First-principles data

* rhombohedral V₃HfS₆ (#148): HSE03 calculated E_gap 1.16 eV
* trigonal ordered Li₀.₅Na₀.₅AgSe (#164): PET-OMAD-S (machine-learned potential) (remark: without LO-TO splitting) maximum zone-center phonon frequency (no LO-TO splitting) 269 cm⁻¹
* rhombohedral ZnCaSe₂ (#166): PBEsol C13 42.12 GPa, C33 109.2 GPa, C44 24.64 GPa, Poisson's ratio from the Hill-averaged bulk and shear moduli 0.342, polycrystalline longitudinal elastic wave velocity v_l 4.335 km s⁻¹, isotropic aggregate V_S 2.126 km s⁻¹
* monoclinic AgRbO₂ (#15): r2SCAN+D3(BJ) calculated E_gap 1.59 eV
* Co3Ge (Pm-3m): PBEsol V/N 10.8 A^3/atom
* orthorhombic CuZnPt₂Ba₄Sb₄ (#44), -2% [001] uniaxial strain: r2SCAN density of electronic states g(E) within roughly 0.4 eV on either side of the Fermi level 0.221 states/eV per atom, total energy per atom referenced to zero strain 3.445 meV atom⁻¹, uniaxial stress (tension positive) -1.894 GPa
* triclinic AuIn₃O₆ (#2): PBEsol V/N 12.4 A^3/atom
* monoclinic ZrBa₂Li₂SeS₄ (#12): r2SCAN (remark: doubtful) mean electronic dielectric constant ε_∞ 5.378, zero-frequency electronic refractive index (directional average) 2.319
* MgHg2Be2S5 (Imm2): PET-OMAD-S (machine-learned potential) V/N 19.8 A^3/atom
* L12 Pd₃V, +1.5% [111] uniaxial strain: HISS (remark: not the ground state; doubtful) V/N 15.6 A^3/atom [expt.: unstrained Pd3V (I4/mmm): volume = 14.34 Å³/atom (diffraction)]
* tetragonal SnGa₂Te (#122): PET-OMat-S (machine-learned potential) bulk elastic modulus 35 GPa
* tetragonal SnHgAgCuS₄ (#82): HSE06 calculated E_gap 0.83 eV